First-principles data

Within r2SCAN+U, V(OH)Br (space group I41md) is found to have an energetic preference for ferromagnetism over the lowest-lying alternative ordering of -25 meV per magnetic atom.

When Pd2In (Pnma) is measured, the formation enthalpy is -181.2 kJ/mol (powder, 320 K, liquid-tin solution calorimetry). Pd2In (space group Pnma) was studied in DFT-PBE, where its formation energy from the elements equals -0.51 eV atom⁻¹.